La$_{4}$FeSb$_{2}$Se$_{10}$ (space group Pbcm)
functional: RPBE
volume: 26.6 Å^3/atom
measured: volume 25.19 Å³/atom (293 K, diffraction)

Sc$_{3}$CrO$_{6}$ (space group R$\bar{3}$)
functional: BLYP
m$_{spin}$(Cr): 2.41 μB

halite (common salt)
functional: RPBE
high-frequency relative permittivity: 2.36
measured: electronic permittivity 2.25 (cubic)

Ni2TaAl (space group Fm-3m)
functional: vdW-DF3-opt2
volume: 13.2 Å^3/atom

LiBa$_{4}$Ga$_{5}$Se$_{12}$ (space group P$\bar{4}$2$_{1}$c)
functional: r²SCANh
enthalpy of formation: -1.49 eV/atom

CsCl-type ScAu
functional: MS2
lattice constant a: 3.370 Å
measured: a = 3.37 Å (diffraction)

Ni$_{2}$TiAl (space group Fm$\bar{3}$m)
functional: B3LYP
enthalpy of formation: -0.67 eV/atom

V$_{5}$Ge$_{3}$ (space group I4/mcm)
functional: r²SCAN-L
lattice constant a: 9.542 Å
cell length c: 4.820 Å
measured: a = 9.55, c = 4.83 Å (W5Si3 type)

orthorhombic plumbous bromide, on the r2SCAN+rVV10 structure
functional: G0W0@PBE
theoretical bandgap: 4.44 eV
measured: band gap 4.1 eV (8 K, two-photon excitation spectroscopy)

double perovskite Sr$_{2}$InNbO$_{6}$ (space group P2$_{1}$/c)
functional: DFT (LDA)
volume: 12.9 Å^3/atom
measured: volume 13.35 Å³/atom (diffraction)

EuZnGeS$_{4}$ (space group Fddd)
functional: DFT (r2SCAN)
volume: 22.8 Å^3/atom
measured: volume 23.04 Å³/atom (296 K, diffraction)

cubic BaF2 (space group Fm-3m)
functional: rev-vdW-DF2
transverse optical phonon frequency at the Γ point: 181 cm-1
measured: zone-centre TO phonon 184 cm⁻¹ (fluorite, 298 K)